Simulation summary

GGA-PBEsol predicts that Zn2HgSeTe2 (space group Imm2, no. 44) (remark: without LO-TO splitting) has a top zone-centre optical mode of 216 1/cm. Experiment gives VYO4 (I41/amd) a highest zone-centre phonon of 891.1 cm⁻¹ (Raman). GGA-PBEsol gives VYO4 (space group I4_1/amd, no. 141) (remark: without LO-TO splitting) a top zone-centre optical mode of 900 1/cm. GGA-PBEsol predicts that Fe2Co (space group Fd-3m) (on the lattice of Fe2Pd) (remark: without LO-TO splitting) has a top zone-centre optical mode of 422 1/cm. MACE-MPA-0 (machine-learned potential) predicts that Pb5SrTe6 (space group C2/m, no. 12) (in the SrCa5Te6 lattice) (remark: without LO-TO splitting) has a top zone-centre optical mode of 130 1/cm.